Experiment gives unstrained CrI2 (Cmc21) a volume of 33.43 Å³/atom (diffraction). When monoclinic CrI₂ (chromium(II) iodide) (space group P2₁) (-2% uniaxial strain along [100]) is calculated with SevenNet-l3i5+D3(BJ) (machine-learned potential), the mean atomic volume is 31 Å³/atom.
When hexagonal PbBaH₄ (space group P6̄m2) (on the lattice of SrPbH4) is calculated with LDA, the calculated electronic band gap is 0.0 eV.
When MnCd2Al (space group Fm-3m) is calculated with PET-OMat-S (machine-learned potential), the mean atomic volume is 19 Å³/atom.
Experiment gives unstrained CuO (tenorite, C2/c) a density of 6.5 g/cm³ (mineral specific gravity). When tetragonal CuO (cupric oxide) (space group P4₂/mmc) (-4.5% biaxial strain in the (001) plane) is calculated with GGA-PBE, the unit-cell edge length a is 2.813 Å, the unit-cell edge length c is 5.344 Å, the density ρ is 6.248 g/cm^3, the avg. NN distance r_NN is 1.940 Å, the minimum first-shell distance around Cu is 1.940 Å and the longest Cu–X distance (X = first-shell neighbor) is 1.940 Å.
When tetragonal bismuth oxychloride is calculated with RPBE+D3, the Hill shear modulus is 25.04 GPa, the Hill Young's modulus E_H is 64.04 GPa, the elastic stiffness c11 is 118.7 GPa, the elastic stiffness c12 is 58.27 GPa and the elastic stiffness c13 is 28.58 GPa.
When tetragonal Ti₂PbBaO₆ (space group P4/mmm) (at 10 GPa) is calculated with PET-OMAD-S (machine-learned potential) (remark: without LO-TO splitting), the highest Γ-point phonon frequency is 731 cm-1.
When rhombohedral Fe₂LaBaO₆ (space group R32) is calculated with PET-OMat-S (machine-learned potential) (remark: without LO-TO splitting), the highest Γ-point phonon frequency is 592 cm-1.
When tetragonal ordered AlAs₀.₅Sb₀.₅ (space group P4/mmm) (at 1 GPa) is calculated with LDA (remark: without LO-TO splitting), the highest Γ-point phonon frequency is 280 cm-1.
We ran LDA on SrCaS2 (space group R-3m) and found that its harmonic mean of the directional hole effective masses is 0.460 m₀, its Hill shear modulus is 40.21 GPa, its Hill Young's modulus E_H is 99.35 GPa, its elastic stiffness c11 is 112.3 GPa and its elastic stiffness c12 is 32.34 GPa.
When wurtzite indium arsenide (space group P6₃mc) (-1% biaxial strain in the (11-20) plane) is calculated with PET-OMat-S (machine-learned potential), the strain energy is 1.638 meV atom⁻¹ and the mean in-plane stress σ_∥ (positive = tensile) is -0.908 GPa.
When Pb2SiSe4 (space group P21/c) (+3% uniaxial strain along [001]) is calculated with HSE06@PBE, the calculated direct band gap is 2.267 eV.
We ran GGA-PBEsol on hexagonal Ni₃Ti₃SiGe₂ (space group P6̄2m) and found that its mean atomic volume is 13 Å³/atom.
When cubic GaIr₄Zr (space group F4̄3m) is calculated with AM05, the mean atomic volume is 16 Å³/atom.
We ran r²SCAN on inverse spinel magnesium gallate (space group Imma) (-0.8% uniaxial strain along [010]) and found that its CBM effective mass is 0.28 m₀.
We ran GGA-PBE on orthorhombic ordered PbGe₀.₅Si₂.₅ (space group Cmm2) (+1.6% uniaxial strain along [001]) (remark: doubtful) and found that its N(E) within ~0.2 eV of E_F is 0.086 states/eV per atom.
We ran SevenNet-0 (machine-learned potential) on monoclinic ZnHgCd₄S₆ (space group Cm) (remark: without LO-TO splitting) and found that its highest Γ-point phonon frequency is 283 cm-1.